We ran rev-vdW-DF2 on CdI2-type PtSe2 (under uniaxial strain of -1% in the [0001] direction) and found that its density of states within about 0.2 eV of the Fermi energy is 0.220 states/eV per atom, its mean carrier speed at the Fermi energy is 4.152 10⁵ m/s, its strain energy E_s is 0.227 meV per atom and its applied uniaxial stress (σ > 0 for tension) is -0.329 GPa.
We ran PBE+U on Na2CdFeF7 (Imma) and found that its formation energy per atom is -2.73 eV/atom.
As measured, ZnO (P63mc) has a highest zone-centre phonon of 552 cm⁻¹ (the silent B1 mode, at 10 K, by inelastic neutron scattering, on a single crystal). We ran Tersoff (force field) on B3 ZnO (remark: without LO-TO splitting) and found that its ω_max(Γ) is 661 cm⁻¹.
We ran WC on Pb3ZrHf2O9 (Amm2) and found that its calculated minimum direct energy gap is 2.768 eV.
We ran PBEsol on an atomically thin sheet of WS2 (+4.8% in-plane biaxial strain) and found that its conduction band minimum below the vacuum level is 4.61 eV.
When W2Ga3 (P4/m) is calculated with PET-OMat-S (machine-learned potential), the elastic constant C11 is 163.2 GPa, the elastic constant C12 is 163.9 GPa, the elastic constant C13 is 142.8 GPa, the elastic constant C33 is 190.0 GPa and the elastic constant C44 is 76.08 GPa.
We ran r2SCAN on FeCoO2 (P3m1) (remark: doubtful: it includes the strain energy of another functional's geometry) and found that its formation energy per atom is -1.15 eV/atom.
When WTiO4 (Cmmm) is calculated with r2SCAN, the density of states within about 0.2 eV of the Fermi energy is 0.614 states/eV per atom.
We ran r2SCAN on RuCu2 (Fm-3m) and found that its formation energy per atom is 0.86 eV/atom.
When TaReS2Se2 (P-6m2) is calculated with PET-OMat-S (machine-learned potential) (remark: doubtful: it includes the strain energy of another functional's geometry), the formation energy per atom is -0.58 eV/atom.
When Sc2InGaN4 (P3m1) (lattice fixed to that of Sc2InAlN4) is calculated with GW (G0W0@PBE), the calculated VBM–CBM gap is 2.15 eV.
When InGaSSe (P-6m2) is calculated with PBE+D3(BJ), the mean atomic volume is 25.3 A^3/atom.
We ran PBE on rocksalt HfN (Fm-3m) and found that its density of states within about 0.2 eV of the Fermi energy is 0.310 states/eV per atom and its mean carrier speed at the Fermi energy is 10.70 10⁵ m/s.
Experiment gives TiO2 (anatase, I41/amd) an electron mass of 1 m_e (approximate). When TiO2 (P6422) is calculated with PBEsol, the electron effective mass is 1.15 m_0.
When NaTiNb2O6 (P4/mmm) is calculated with PBE, the density is 4.661 g/cm3, the mean nearest-neighbour distance is 2.138 Å, the a-axis lattice constant is 3.986 Å, the lattice constant c is 7.906 Å and the mean bond length between the Ti site and its 12 nearest neighbours is 2.746 Å.
When Cu3In2ScO6 (C2/m) is calculated with r2SCAN, the calculated minimum direct energy gap is 1.884 eV.